Calculated properties

- tetragonal LiSc(SO₄)₂ (P4̄): r2SCAN+rVV10 (remark: without LO-TO splitting) ω_max(Γ) 1293 cm⁻¹
- YBO2Se (Cmc21): HSE calculated energy band gap 3.28 eV; vs lab value: band gap 3.45 eV (optical)
- orthorhombic LaRh (Pnma): GGA-PBEsol formation energy from the elements -0.65 eV atom⁻¹; vs lab value: LaRh (Cmcm): formation enthalpy -0.584 eV/atom (298 K, high temperature calorimetry)
- dolomite-type CaSn(BO₃)₂: r2SCAN, of the electrons alone, at long wavelengths birefringence 0.120, n 1.760; vs lab value: size of the birefringence 0.118 (nordenskioldine), refractive index 1.778 (at 589 nm, in the basal plane, mineral optical data)
- triclinic AlVBPO₈ (P1): r²SCAN net magnetization 0.00 μB per atom
- CuMo3S4 (P-1): r2SCAN+rVV10 net magnetization 0.00 μB per atom
- tetragonal Tl₅Te₃ (I4/mcm): HSE06 with spin-orbit coupling HSE06+SOC band gap 0.00 eV, topologically nontrivial band gap calculated with HSE06 0.00 eV
- rhombohedral Pd₃ZnSb₈ (R3̄): r²SCAN net magnetization 0.00 μB per atom